Calculations on a 2D sheet of tin monoselenide (SnSe) (with the lattice vectors of GeSe) with PBEsol yield an ionization energy of 4.1 eV.
With PBE, we obtain for IrNaSi3 (No. 107) a density of states within about 0.2 eV of the Fermi energy of 0.362 states/eV per atom.
Calculations on NbP (I41md) with AM05 yield a softest optical mode frequency at q = 0 (negative if unstable) of 181.6 1/cm.
Calculations on ordered Ga0.5Al0.5N (No. 156) with PBE yield a total energy with respect to the Pmn21 structure of 3.49 meV/atom.
With HSE06@PBE, we obtain for ordered AlSe0.75S0.25 (No. 156) (with the lattice vectors of Ga4Se3S) a computed bandgap energy of 1.6 eV.
Calculations on Ni2O9Te3 (No. 176) with PBE+U yield a ΔEf of -1.2 eV per atom.
Calculations on beta-Ge3N4 (P63/m) (+2% biaxial strain in the (0001) plane) with PBE yield a softest optical mode frequency at q = 0 (negative if unstable) of 106.0 1/cm, a ⟨ε∞⟩ of 5.465 and an orientationally averaged refractive index in the long-wavelength limit of 2.338. As measured, unstrained Ge3N4 (Fd-3m) has a refractive index of 2.4 (Brillouin scattering combined with laser ultrasonics).
Calculations on KLaO6Ru2 (No. 38) with PBE yield a ΔEf of -1.6 eV per atom.
With PET-OMAD-S+D3(BJ) (machine-learned potential), we obtain for Ag2NbO6Ta (No. 146) (biaxially strained by -1% in the (11-20) plane) a strain energy Es of 1.757 meV/atom and an average of the two in-plane principal stresses (tension taken as positive) of -2.527 GPa.
Calculations on Fe2O6SrZr (No. 155) with PW91 (remark: doubtful: it includes the strain energy of another functional's geometry) yield a ΔEf of -2.1 eV per atom.
Calculations on Cr3F10Rb (No. 51) with PBE+U yield a computed lowest unoccupied minus highest occupied band energy on the Brillouin-zone sampling grid (can exceed the band gap, 0 if smaller than 0.1 eV) of 2.30 eV.
Calculations on Li3Ti3Co6Pd (P63/mmc) with PBE yield a net magnetization of 0.4 Bohr magnetons per atom.
Calculations on cobalt pentlandite (Co9S8) ((110) biaxial strain, ε∥ = +1.5%, ε⊥ = 0) with MACE-MPA-0 (machine-learned potential) yield a strain energy Es of 6.089 meV/atom and an average of the two in-plane principal stresses (tension taken as positive) of 4.524 GPa.
With r2SCAN, we obtain for Si5Ta3 (No. 123) (at p = 10 GPa) a unit-cell parameter a of 3.936 Å, a unit cell dimension c of 7.305 Å, a density of 10.03 g/cm3, an average nearest-neighbor distance of 2.673 Å, a smallest first-neighbour distance of tantalum of 2.661 Å and a longest Ta bond length in the first coordination shell of 2.783 Å.
Calculations on ferroelectric lithium tantalate (No. 161) with PBE yield a computed min. direct gap of 3.844 eV. In experiments on it, the smallest direct gap is 4.9 eV (298 K).
With r2SCAN, we obtain for CsMgF3 (Pm-3m) a ΔEf of -3.5 eV per atom.
Calculations on CrHfN3Nb (No. 156) with PBEsol yield a ΔEf of -1.2 eV per atom.
With BLYP, we obtain for TaTi (No. 25) a density of states within about 0.2 eV of the Fermi energy of 1.406 states/eV per atom.
Calculations on MgO6Sn5 (No. 8) (ε_[010] = +2.4%, uniaxial) with r2SCAN yield a volume per atom of 18 Å^3/atom.
Calculations on INi8P (No. 81) with LDA (remark: doubtful: it includes the strain energy of another functional's geometry) yield a ΔEf of 0.1 eV per atom.
With PBE, we obtain for L12 AuCu3 (Pm-3m) (remark: doubtful) a ⟨vF⟩ of 8.584 10⁵ m/s.
With PBE, we obtain for AlAsGa2P2 (No. 44) a Voigt–Reuss–Hill shear modulus of 46.37 GPa and a modulus of elasticity (Hill average) of 114.8 GPa.
With TPSS, we obtain for C4Mo3Si (No. 215) a ΔEf of 0.5 eV per atom.
With HSE06, we obtain for titania (TiO2) (No. 154) (biaxially strained by +2.4% in the (11-20) plane) a computed bandgap energy of 5.0 eV. Measurements on unstrained TiO2 (phase not stated) find a band gap of 3.2 eV.
With PET-OMat-S (machine-learned potential), we obtain for Ge2S3SeSn2 (No. 6) (at p = 2 GPa) a volume per atom of 23 Å^3/atom.
With PBE, we obtain for 3C-silicon carbide (biaxially strained by -2% in the (001) plane) a volume per atom of 10 Å^3/atom. In experiments on unstrained SiC (F-43m), the volume is 10.35 Å³/atom (diffraction).
With PET-MAD-S 1.6+D3(BJ) (machine-learned potential), we obtain for C5Si4Ti (No. 160) (biaxially strained by -1% in the (0001) plane) a strain energy Es of 3.643 meV/atom and an average of the two in-plane principal stresses (tension taken as positive) of -5.452 GPa.
With PBEsol, we obtain for C2GePb3 (No. 44) a density of 8.993 g/cm3, an average nearest-neighbor distance of 2.369 Å, a unit-cell parameter a of 3.854 Å, a unit cell dimension b of 11.96 Å, a unit cell dimension c of 5.753 Å and an avg. 1NN shell distance (Pb site) of 2.320 Å.
With r2SCAN, we obtain for ordered Sc0.5Al0.5N (No. 123) (biaxially strained by -1.5% in the (100) plane) a hole conductivity effective mass (directional harmonic mean) of 0.321 m0, a strain energy Es of 8.243 meV/atom and an average of the two in-plane principal stresses (tension taken as positive) of -8.767 GPa.
Calculations on K3O8Ta (No. 121) (biaxially strained by +1.5% in the (001) plane) with r2SCAN+D3(BJ)-ATM yield a computed bandgap energy of 4.0 eV.
Calculations on Hf3Se2TaTe6 (No. 156) with LDA yield a density of states within about 0.4 eV of the Fermi energy of 0.526 states/eV per atom.
With PET-OMat-S (machine-learned potential), we obtain for Ti3MoN4 (Cmmm) a volume per atom of 10 Å^3/atom.